Simulation summary

With TPSS, we obtain for triclinic Ca4GeTe3S2 [P1] a cell volume per atom of 28.4 Å^3/atom.
With MACE-MPA-0+D3(BJ) (machine-learned potential), we obtain for monoclinic CsTlTeSe2 [C2/m] a cell volume per atom of 36.6 Å^3/atom.
With r2SCAN meta-GGA, we obtain for tetragonal Si2C [I-4m2] a cell volume per atom of 13.0 Å^3/atom.
Calculations on monoclinic KGeF2Cl [P21/m] with DFT (PBEsol) yield a cell volume per atom of 21.4 Å^3/atom.
With PET-OMat-S (machine-learned potential), we obtain for 2H-InAs a cell volume per atom of 29.7 Å^3/atom. In the lab, InAs (F-43m) shows a volume of 27.79 Å³/atom (diffraction).
With r2SCAN meta-GGA, we obtain for cubic Ta3Mo [Fm-3m] a cell volume per atom of 17.4 Å^3/atom.
Calculations on orthorhombic VCr3Rh20 [Fmm2] with DFT (PBEsol) yield a cell volume per atom of 13.2 Å^3/atom.
Calculations on tetragonal Mg4GaSn [P4/mmm] with r2SCAN+D3(BJ) yield a cell volume per atom of 23.5 Å^3/atom.
With r2SCAN meta-GGA, we obtain for tetragonal Y5Bi4Se [I4/m] a cell volume per atom of 30.1 Å^3/atom.
With SOGGA, we obtain for rhombohedral La2PuB6C3 [R-3m] (remark: not the ground state) a cell volume per atom of 12.0 Å^3/atom.
With MS-B86bl, we obtain for cubic V6RhNi [Pm-3] a cell volume per atom of 13.0 Å^3/atom.
With r2SCAN meta-GGA, we obtain for tetragonal ordered Ti3Mo0.5W0.5Fe2 [I4/mmm] a cell volume per atom of 13.8 Å^3/atom.
Calculations on U3ReO12 [Im-3m] with GAM yield a cell volume per atom of 17.1 Å^3/atom.
Calculations on monoclinic Co2Ni2IrAl5 [C2/m] with r2SCAN meta-GGA yield a cell volume per atom of 12.0 Å^3/atom.
With PET-OMat-S (machine-learned potential), we obtain for orthorhombic Fe2CrMn [Immm] a cell volume per atom of 11.3 Å^3/atom.
With r2SCAN meta-GGA, we obtain for orthorhombic BaSr2TaN3 [Amm2] a cell volume per atom of 21.3 Å^3/atom.
Calculations on tetragonal Fe2Co [I4/mmm] with DFT (PBEsol) yield a cell volume per atom of 11.0 Å^3/atom.
With vdW-DF2, we obtain for orthorhombic MgB4 [Pnma] a cell volume per atom of 9.1 Å^3/atom. Measurements on it find a volume of 9.04 Å³/atom (diffraction).
With PET-OMat-S (machine-learned potential), we obtain for cubic AgAuPdSn [F-43m] a cell volume per atom of 18.4 Å^3/atom.
With DFT (PBEsol), we obtain for hexagonal Zr4ZnGaC2 [P-6m2] a cell volume per atom of 16.6 Å^3/atom.
Calculations on orthorhombic Al2Se3 [Cmc21] with optB88-vdW yield a cell volume per atom of 23.4 Å^3/atom. When Al2Se3 (Cc) is measured, the volume is 24.63 Å³/atom (diffraction).
Calculations on monoclinic Ni2AlSi2Ge [P21] with SevenNet-l3i5 (machine-learned potential) yield a cell volume per atom of 13.7 Å^3/atom.
Calculations on tetragonal Ca2Au3InAl4 [P-4m2] with PET-OMat-S (machine-learned potential) yield a cell volume per atom of 21.2 Å^3/atom.
With r2SCAN meta-GGA, we obtain for KRb4AuO2Te [P4/mmm] a cell volume per atom of 33.1 Å^3/atom.